| compound | symmetry | functional | result | measured |
|---|---|---|---|---|
| Hf4C2PS | P-6m2 | r2SCAN | magnitude of the S quadrupole coupling constant 4.70 MHz; highest-frequency S NQR line 2.35 MHz | - |
| CsBeH₃ | #12 | r2SCAN | elastic stiffness C44 4.6 GPa; elastic stiffness C55 8.1 GPa; elastic stiffness C66 6.7 GPa; elastic stiffness C15 -6.8 GPa; elastic stiffness C25 3.1 GPa; elastic stiffness C35 -0.4 GPa | - |
| Ni₂V₃W(PO₄)₆ | #1 | r2SCAN+U | electron effective mass mn* (density of states) 14 m_0; effective DOS Nc (T = 300 K) 1.3e+21 cm^-3; energy separation to the next conduction band of the same spin 0.00 eV; energy offset to the CBM of the other spin channel 0.11 eV; hole effective mass mh* 19 m_0; hole DOS mass mdh 8.1 m_0 | - |
| Zr5Zn4Ga | P4/mmm | r2SCAN | plasma energy ħω_p 2.89 eV; RMS Fermi velocity 3.47 ×10⁵ m/s; figure of merit ρ0λ 21.9 ×10⁻¹⁶ Ω m²; smallest intraband plasma frequency 2.23 eV; maximum plasma energy ħω_p 3.16 eV; electrical resistivity times electron mean free path (ρ·λ) for transport along the best axis 18.6 ×10⁻¹⁶ Ω m² | - |
| Ce₂O₃ | #164 | r2SCAN+U | G-modulus 44.8 GPa; tensile modulus 120 GPa; Poisson's ratio ν 0.34; crystal density 6.87 g/cc; bulk modulus of elasticity 121 GPa; universal elastic anisotropy (AU) 2.5 | density 6.86 g/cm³ (trigonal), bulk modulus 107 GPa (hexagonal A-type, powder, 300 K, angle-dispersive X-ray diffraction in diamond anvil cell) |
| K₄BeP₂ | #166 | r2SCAN+rVV10 | hull distance 0.0 meV per atom; cohesion energy 2.61 eV per atom; crystal density 1.71 g/cc | - |
| SrBiFeO4 | P21/m | r2SCAN+U shifted to the HSE06 gap | refractive index along the b axis at 589 nm 2.03; n (λ = 589 nm, E nearly ⊥ ab) 2.06; refractive index at 589 nm in a direction 7° from the a axis 2.10 | - |
| Ca₂MgPtO₆ | #12 | r2SCAN | principal EFG component Vzz at the Ca site -2.56 ×10²¹ V/m²; Ca-site field-gradient asymmetry parameter 0.42; magnitude of the Ca quadrupole coupling constant 2.52 MHz; highest-frequency Ca NQR line 0.531 MHz; principal EFG component Vzz at the Mg site -0.25 ×10²¹ V/m²; Mg-site field-gradient asymmetry parameter 0.23 | - |
| Sc₃Ir₂Cu | #123 | r2SCAN | perceptual lightness L* 75; redness (a*) 5; b* 16; C* (CIELAB color) 16 | - |
| Sr3Ag2Al7 | R-3m | r2SCAN | Bader partial charge averaged over Sr sites 1.26 e; Bader partial charge averaged over Ag sites -1.31 e; Bader partial charge averaged over Al sites -0.17 e | - |
| TiV2Ir9 | P4/mmm | r2SCAN | incompressibility 338 GPa | - |
| Sc3Zn2Al | Cmmm | r2SCAN | optical absorption per unit volume of a small spherical particle in water between 400 and 700 nm 16 μm²/μm³; optical absorption per unit volume of a small spherical particle in water between 700 and 1350 nm 4.2 μm²/μm³ | - |
| Rb4Cu3Br10 | I4/mmm | r2SCAN+rVV10 | magnetisation μ0M 0.011 T; spin polarization of the density of states at the Fermi level -18 % | - |
| Y2Rh4Ga3Al | P-4m2 | r2SCAN | imaginary part of the interband dielectric function at 0.5 eV 69; imaginary part of the interband dielectric function at 0.75 eV 46; imaginary part of the interband dielectric function at 1 eV 37; imaginary part of the interband dielectric function at 1.25 eV 30; imaginary part of the interband dielectric function at 1.5 eV 26; imaginary part of the interband dielectric function at 2 eV 15 | - |
| MgRuCuGa | #47 | r2SCAN | dNN(Mg–Cu) 2.60 Å; dNN(Ru–Ga) 2.60 Å | - |
| C₁₇H₁₆N₂S | #2 | HSE06 | calculated smallest direct band-gap energy Eg,dir 2.16 eV; bandgap calculated with spin–orbit coupling (SOC) 2.16 eV | - |
| GaCrVO₆ | #102 | r2SCAN+U | n(Ga 4s) per atom summed over filled states 0.5; VBM-referenced center of mass of the occupied Ga 4s partial DOS -6.71 eV; n(Ga 4p) per atom summed over filled states 0.7; VBM-referenced center of mass of the occupied Ga 4p partial DOS -4.89 eV; n(Cr 3d) per atom summed over filled states 3.9; VBM-referenced center of mass of the occupied Cr 3d partial DOS -3.29 eV | - |
| Ag₆AlF₁₂ | #148 | r2SCAN | Bader partial charge averaged over Ag sites 1.06 e; Bader partial charge averaged over Al sites 2.63 e; Bader partial charge averaged over F sites -0.75 e | - |
| Rb₂CaCeSe₄ | #10 | r2SCAN+rVV10 | calculated smallest direct band-gap energy Eg,dir 0.95 eV | - |
| Rb₃I₂Br | #164 | r2SCAN+rVV10 shifted to the HSE06 gap | RI (long-wavelength limit) 1.67; ion-clamped dielectric constant 2.80; n(589 nm) 1.70; double refraction at long wavelengths 0.003; Δn(589 nm) 0.003; Abbe number 30 | - |
| GaSbTe2 | R-3m | r2SCAN+rVV10 | spectral position of the reflectivity minimum 570 nm; reflectivity at the dip 69 % | - |
| MgZrCoRh | F-43m | r2SCAN | net magnetization 0.00 μ_B/atom | - |
| CuAu₅Ge | #15 | r2SCAN | plasma energy ħω_p 4.70 eV; RMS Fermi velocity 6.92 ×10⁵ m/s; figure of merit ρ0λ 16.6 ×10⁻¹⁶ Ω m²; smallest intraband plasma frequency 4.20 eV; maximum plasma energy ħω_p 5.02 eV; electrical resistivity times electron mean free path (ρ·λ) for transport along the best axis 15.4 ×10⁻¹⁶ Ω m² | - |
| VWP₄ | #8 | r2SCAN with spin–orbit coupling | anisotropy constant K 0.23 MJ/m³; MCA energy 0.12 meV per magnetic atom; magnetization due to electron spin 0.08 T | - |